First-principles data

## tetragonal Ta3PdNi2 (P4/mmm)
HSE06 hybrid DFT results
calculated band gap: 0.00 eV

## rhombohedral PtAg (R-3m), at 5 gigapascals
vdW-DF-cx results
calculated band gap: 0.00 eV

## monoclinic C2H4N2Te2 (P2_1/c)
evGW0@r²SCAN results
calculated band gap: 2.75 eV

## cubic MoMn3Te4 (P-43m)
PBEsol+DMFT results
calculated band gap: 0.00 eV

## monoclinic C5H8S3 (C2/c)
revM06 results
calculated band gap: 5.04 eV

## monoclinic ordered TlBr0.8I0.2 (C2/m), +3% (001) biaxial strain
r2SCAN meta-GGA results
calculated band gap: 2.32 eV

## cubic Ir7In (Fm-3m), fixed Pt7In cell
DFT-LDA results
calculated band gap: 0.00 eV

## tetragonal Ba2CoO2Cl2 (I4/mmm)
r²SCAN+rVV10 results
calculated band gap: 0.00 eV

## monoclinic lanthanum zirconate (C2/m)
MN12-SX results
calculated band gap: 5.07 eV

## cubic Co8Fe4Si3Ge (Pm-3m)
PBEsol+DMFT results
calculated band gap: 0.00 eV

## orthorhombic carbon ditelluride (Pbcn)
DD-PBE0 results
calculated band gap: 1.87 eV

## orthorhombic UMn2 (Imma)
HSEsol results
calculated band gap: 0.00 eV
observed: UMn2 (MgCu2 type, Fd-3m): band gap = 0 eV (metallic, no gap)

## trigonal Li3GdSb2 (P-3m1)
DFT (PBEsol) results
calculated band gap: 0.00 eV

## Ba2SrI6 (P-62m), +1.6% uniaxial strain along [11-20], other dimensions held
AK13 results
calculated band gap: 4.66 eV

## rhombohedral cadmium selenide (R3m)
B3LYP results
calculated band gap: 1.73 eV
observed: CdSe (α, P63mc): band gap = 1.74 eV (298 K)

## tetragonal Ba2CoOsO6 (I4/mmm), fixed Sr2CoOsO6 cell
BEEF-vdW results
calculated band gap: 0.00 eV

## rhombohedral Cd5Hg3Se6Te2 (R3m), uniaxial [1-100] strain of +1.5%
HISS results
calculated band gap: 0.50 eV

## tetragonal Rb2CaMgAs2 (P-4m2)
mBJ results
calculated band gap: 2.25 eV

## orthorhombic PtCo5Al6 (Cmmm)
PBEsol+DMFT results
calculated band gap: 0.00 eV

## trigonal PbHg2Te3 (P-3m1)
r2SCAN meta-GGA results
calculated band gap: 0.00 eV

## ScHI2 (R3m), +3% shear strain between [1-100] and [0001]
HSE06+D3 results
calculated band gap: 2.91 eV

## monoclinic MnFeSe2F2 (Pm)
r²SCAN-L results
calculated band gap: 0.00 eV

## cubic V4N (Pm-3m)
MVS results
calculated band gap: 0.00 eV

## orthorhombic ordered Sn0.6Si0.1Ge0.3 (Imm2)
HSE06 hybrid DFT results
calculated band gap: 0.00 eV

## monoclinic Cu4ZnCdSn2S8 (C2), +2% (001) biaxial strain
HSEsol results
calculated band gap: 1.18 eV

## InAlNSb (P3m1)
HSE06 hybrid DFT results
calculated band gap: 0.00 eV

## monoclinic CsAgS3 (C2/c), +1% (001) biaxial strain
HSE06 hybrid DFT results
calculated band gap: 2.50 eV

## monoclinic HfTiGe2O8 (C2/m)
DFT (PBEsol) results
calculated band gap: 1.44 eV

## tetragonal BeCdSiO4 (I-4), fixed BeCdGeO4 cell
DD-RSH-CAM results
calculated band gap: 6.26 eV

## trigonal BaSi2 (P-3m1), +1.6% uniaxial strain along [11-20], other dimensions held
vdW-DF3-opt1 results
calculated band gap: 0.00 eV
observed: unstrained BaSi2 (Pnma): band gap = 1.24 eV (diffuse reflectance)

## hexagonal Y2Ag (P-62m)
WC results
calculated band gap: 0.00 eV

## monoclinic CoAu2Sn4 (C2/m)
PBEsol+DMFT results
calculated band gap: 0.00 eV